Computed values

AlInO₃ [#194]
functional: HSE
computed minimum direct energy gap: 4.43 eV
density: 5.82 g/cm^3
E_compound − E_competing phases: 35 meV atom⁻¹

BeSi₃P₂ [#119]
functional: HSE
computed minimum direct energy gap: 1.23 eV

VKCl₆ [#15]
functional: HSE
computed minimum direct energy gap: 1.77 eV

M-TaYO₄ [#15]
functional: HSE
computed minimum direct energy gap: 5.90 eV
lab value: optical gap = 5.0 eV (single crystal, absorption edge from Tauc plots of polarized transmittance)